Computed values

* Ca4BiSe2Cl in I4/mmm: DFT-PBEsol polycrystalline shear modulus in the Voigt-Reuss-Hill approximation 26.87 GPa, isotropic Young's modulus in the Voigt–Reuss–Hill (VRH) scheme 66.51 GPa, elastic tensor component C$_{11}$ 99.98 GPa, elastic tensor component C$_{12}$ 15.16 GPa, elastic tensor component C$_{13}$ 16.08 GPa
* tetragonal Sn$_3$Ge$_7$ in I$\bar{4}$m2, tetragonal: PET-OMat-S (machine-learned potential) elastic tensor component C$_{44}$ 32.06 GPa, Poisson's ratio ν$_H$ in the Hill approximation 0.258, H$_V$ (empirical estimate) 4.145 GPa, v$_L$ (polycrystal) 4.024 km s⁻¹, polycrystalline transverse sound velocity 2.297 km s⁻¹, θ$_D$ from the mean sound velocity 251.5 K
* rock salt ZnO in Fm$\bar{3}$m, cubic: DFT-PBEsol (remark: doubtful) directionally averaged hole effective mass (harmonic mean) 0.789 m_e [measured: ZnO (wurtzite, P63mc): hole mass 0.59 m_e]
* orthorhombic Sc$_2$Ni$_3$ in Cmce, orthorhombic: OFR2 mean density of states in a window of roughly ±0.2 eV centred on E$_F$ 0.721 states/eV per atom
* tetragonal CsMg$_4$SbAs$_2$ in P4/mmm, tetragonal, biaxial ε$_∥$ = +2%, (100) plane: hybrid DFT (HSE06) calculated E$_g$^dir 1.510 eV, directionally averaged hole effective mass (harmonic mean) 0.401 m_e, strain energy 4.271 meV per atom, average in-plane stress (σ$_{xx}$ + σ$_{yy}$)/2 (tensile > 0) 1.146 GPa
* monoclinic CCl$_3$F$_3$Ge in C2/m, monoclinic: rVV10 (remark: doubtful) effective mass of electrons 2.03 m_e
* orthorhombic WMoTe$_4$ in Amm2, orthorhombic: r2SCAN+rVV10 enthalpy of formation -0.18 eV/atom
* orthorhombic Cu$_3$AgTiTe$_4$ in I222, orthorhombic: DFT (r2SCAN) cell parameter a 5.997 Å, unit-cell edge length b 6.235 Å, c lattice constant 12.01 Å, density ρ 6.336 g/cm³, average distance from each atom to its closest neighbor 2.588 Å, shortest bond length from Ti to its first coordination sphere 2.674 Å
* monoclinic Ba$_2$HfZrSb$_4$ in P2/m, monoclinic: DFT-PBEsol mean density of states in a window of roughly ±0.2 eV centred on E$_F$ 0.228 states/eV per atom
* monoclinic ScO$_2$ in C2/m, monoclinic, biaxial ε$_∥$ = -2.4%, (001) plane: r2SCAN+D3(BJ) effective mass of electrons 1.46 m_e
* Bi-IV in Cmce, orthorhombic, -2% [010] uniaxial strain: hybrid DFT (HSE06) calculated E$_g$ 0.00 eV [measured: Bi (phase not stated): band gap 0.8 eV (monolayer, planar honeycomb bonded to SiC(0001), topologically nontrivial gap)]
* InWN3 in Pmc21: DFT-PBEsol directionally averaged hole effective mass (harmonic mean) 0.645 m_e, 50th-percentile optical transition energy 3.655 eV
* cubic TiCo$_4$Cu in F$\bar{4}$3m, cubic: WC mean density of states in a window of roughly ±0.2 eV centred on E$_F$ 1.336 states/eV per atom, spin polarisation in the vicinity of the Fermi level -61.95 %, max. atomic spin moment m$_s$ 1.087 Bohr magnetons
* monoclinic C$_2$N$_4$O$_4$S$_3$ in C2/c, monoclinic, P = 3 GPa: HSE06+D3 cell volume per atom 13.3 Å³/atom [measured: C2N4O4S3 (C2/c) at ambient pressure: volume 15.61 Å³/atom (293 K, diffraction)]
* SrAgTeBr in P4/nmm, on the lattice of SrAgTeCl: PBEsol+D3(BJ) effective mass of electrons 0.33 m_e
* monoclinic C$_{22}$F$_{14}$ in P2$_1$/c, monoclinic, biaxial ε$_∥$ = -1%, (010) plane: r2SCAN-L calculated E$_g$ 0.67 eV [measured: C22F14 (P21/c): optical gap 1.78 eV (film, spectroscopic ellipsometry)]
* trigonal AgNiIn$_2$ in P3m1, trigonal: DFT (LDA) (remark: doubtful) mean Fermi speed 5.608 10⁵ m/s
* monoclinic CaCoRuGe$_2$ in C2, monoclinic: DFT (r2SCAN) energy relative to the ordered I$\bar{4}$m2 structure -3.874 meV per atom
* trigonal Gd$_2$CN$_2$O$_2$ in P$\bar{3}$m1, trigonal: PBEsol+U magnetic moment per atom 2.00 μB per atom
* trigonal CaZrSO$_6$ in P312, trigonal: PET-OMat-S (machine-learned potential) (remark: without LO-TO splitting) highest optical phonon frequency at Γ 723 cm-1
* monoclinic TeBr$_3$ in Cm, monoclinic: TASK (remark: doubtful) directionally averaged hole effective mass (harmonic mean) 2.747 m_e
* HfZr3S6Se2 in R-3m: WC cell volume per atom 23.2 Å³/atom
* tetragonal MnCo$_3$Pt$_2$Ni$_2$ in P$\bar{4}$m2, tetragonal, P = 16 GPa: MS-B86bl magnetic moment per atom 1.39 μB per atom
* monoclinic HfPoSe$_4$ in P2/m, monoclinic: r2SCAN+rVV10 cell volume per atom 27.6 Å³/atom